Simulation summary

PuPd3C [Pm-3m]
functional: hybrid DFT (HSE06)
calculated band gap: 0.0 eV

FeS [P63/mmc]
functional: MS-PBEl
mean atomic volume: 13 Å³/atom
lab value: FeS (P-62c): volume = 15.08 Å³/atom (294 K, diffraction)

Ag2CuBi3 [P3m1]
functional: OFR2
average DOS within approximately ±0.2 eV of the Fermi level: 0.353 states/eV per atom

Ti2AgAl3 [P63/mmc]
functional: optB86b-vdW+SOC
average DOS within approximately ±0.4 eV of the Fermi level: 0.826 states/eV per atom
largest local spin magnetic moment μ_spin: 0.340 μ_B
maximum absolute site-resolved orbital moment m_orb: 0.004 μ_B

CsHSe [P21/m]
functional: DFT-PBEsol
lowest optical-branch frequency at the BZ center (negative for an imaginary mode): 14.20 1/cm
direction-averaged optical dielectric constant: 3.199
static refractive index n(0) averaged over directions: 1.788

Hf3ZrRu4 [Fmmm]
functional: DFT-PBEsol
mean atomic volume: 17 Å³/atom

Ru2Pt2PdMn2Ni [C2/m], on the lattice of Fe2Pt2PdMn2Ni
functional: N12
remark: doubtful
magnetization M: 0.7 μB/atom

RbVN2 [Fd-3m]
functional: hybrid DFT (HSE06)
Poisson's ratio (Voigt–Reuss–Hill average): 0.335
longitudinal acoustic velocity (polycrystalline average): 6.726 km s⁻¹
aggregate shear-wave velocity VS: 3.350 km s⁻¹
θD from elastic constants: 432.7 K